DFT results

In3GaBi4 (P-4m2) by r²SCAN => density of states N(E) averaged over approximately E_F ± 0.2 eV 0.067 states/eV per atom
Zr-Cu-In compound ZrCuIn₅ (No. 123) by PET-MAD-S 1.6 (machine-learned potential) => atomic volume 22 Å³ per atom
Ba2Ag (I4/mmm) by rev-vdW-DF2 => elastic constant C13 8.82 GPa, elastic constant C33 26.85 GPa, elastic constant C44 9.51 GPa, isotropic Poisson ratio (VRH) 0.250, polycrystalline longitudinal sound velocity 2.444 km/s, S-wave velocity of the polycrystalline material 1.412 km/s
Pt-Au compound Pt₅Au (No. 189) by PBEsol => formation energy 0.1 eV atom⁻¹
tungsten titanium vanadium carbide WTi₂VC₄ (No. 160) by PBEsol => formation energy -0.6 eV atom⁻¹
BrF₄I₃Rb₄ (No. 38), +1% axial strain in the [001] direction by r²SCAN => static relative permittivity 9
scrutinyite-type O₂Sn, under biaxial strain of +2.4% in the (001) plane by LDA (VWN) => calculated E_gap 1.0 eV [experiment: O2Sn (Pbcn): band gap 3.74 eV (film, optical transmission)]
nickel zirconium fluoride NiZrF₆ (No. 225) by PBE0-1/3 => magnetic moment 0.2 μB per atom
S₂Se₂TiW (No. 187), lattice parameters set to WNbS₂Se₂ values by optB88-vdW => density of states N(E) averaged over approximately E_F ± 0.2 eV 0.189 states/eV per atom
ordered ZrTe₀.₇₅S₀.₂₅ (No. 6) by HSE06 (remark: doubtful: the cell and its end members may not have kept one structure) => excess enthalpy over a mechanical mixture of Pnma ZrTe and Pnma ZrS 76.82 meV atom⁻¹
CsFH (No. 12) by DSH => calculated smallest valence-to-conduction band gap at the same k-point 10.97 eV
ordered Mg₀.₆Hg₀.₄Te (No. 160) by HSE06 => atomic volume 34 Å³ per atom
Li-Lu-Ni-Sn compound LiLuNiSn (No. 216) by MACE-MPA-0 (machine-learned potential) => atomic volume 17 Å³ per atom
VGa (Cmcm) by vdW-DF3-opt2 => lowest q = 0 optical phonon frequency ν_opt (minus sign if imaginary) 14.22 cm-1
B₂FeInO₆ (No. 148), +2% axial strain in the [112̄0] direction by r²SCAN (remark: not the ground state) => lowest q = 0 optical phonon frequency ν_opt (minus sign if imaginary) 176.6 cm-1
Ba-Ca-Zn-Bi compound BaCaZnBi₂ (No. 36) by PET-OMat-S (machine-learned potential) (remark: without LO-TO splitting) => highest-frequency Γ mode without LO–TO splitting 201 cm-1
Pd3Al (I4/mmm) by r²SCAN => formation energy -0.6 eV atom⁻¹
ZnLaAg2 (R-3m) by WC => atomic volume 22 Å³ per atom
CaO₆SiTe (No. 149) by r²SCAN => D_calc 4.552 g/cm^3, mean nearest-neighbour (NN) spacing 1.878 Å, lattice parameter a 4.921 Å, unit-cell edge length c 5.075 Å, mean Si-site bond distance (CN = 6) 1.799 Å
AsO₃Y (No. 160) by TM => formation energy -2.5 eV atom⁻¹
YAuNi (Imma) by HSE06 => density of states N(E) averaged over approximately E_F ± 0.2 eV 0.463 states/eV per atom
Ca-Pd-In compound Ca₂Pd₂In (No. 71), lattice parameters set to Ca₂Pd₂Ag values by r2SCAN+rVV10 => density of states N(E) averaged over approximately E_F ± 0.2 eV 0.538 states/eV per atom
MoO₃-II (No. 11), under biaxial strain of +3% in the (001) plane by HSE06 => calculated smallest valence-to-conduction band gap at the same k-point 4.493 eV [experiment: MoO3 (orthorhombic alpha-MoO3, Pnma): smallest direct gap 3.2 eV (nanostructure, diffuse reflectance spectroscopy)]
Mn-Ga-Al compound MnGa₂Al₆ (No. 189) by r2SCAN-L => atomic volume 15 Å³ per atom
AlGa₂PTe₃ (No. 8) by PBEsol => bulk modulus 45 GPa
C₅NNb₂Ta₄ (No. 8) by SevenNet-l3i5 (machine-learned potential) => formation energy -0.3 eV atom⁻¹
Ca₄Mg₄SSeTe₆ (No. 6) by r²SCAN => atomic volume 34 Å³ per atom
calcium aluminum titanium oxide CaAl₂TiO₆ (No. 148) by r²SCAN => lowest q = 0 optical phonon frequency ν_opt (minus sign if imaginary) 148.2 cm-1, mean κ_lat (T = 300 K) 8.601 W/m-K, κ_lat ⊥ c at 300 K 10.56 W/m-K, average κ_L at 300 K (isotopically pure) 8.659 W/m-K
Ca2SSe (R-3m), -0.75% biaxial strain in the (0001) plane by rSCAN => strain energy 1.068 meV atom⁻¹, mean in-plane stress (negative in compression) -0.846 GPa
BaPd2Sn2 (P-1) by PET-OMAD-S (machine-learned potential) => atomic volume 25 Å³ per atom
O₂SbSc₄Te (No. 187) by LDA (remark: doubtful: it includes the strain energy of another functional's geometry) => formation energy -2.0 eV atom⁻¹
Sc-Cr compound Sc₅Cr (No. 65) by PET-OMat-S (machine-learned potential) (remark: not the ground state) => polycrystalline shear modulus in the Voigt-Reuss-Hill approximation 29.93 GPa, Hill-averaged Young's modulus 75.06 GPa, isotropic Poisson ratio (VRH) 0.254, polycrystalline longitudinal sound velocity 5.168 km/s, S-wave velocity of the polycrystalline material 2.968 km/s, θ_D from elastic constants 347.4 K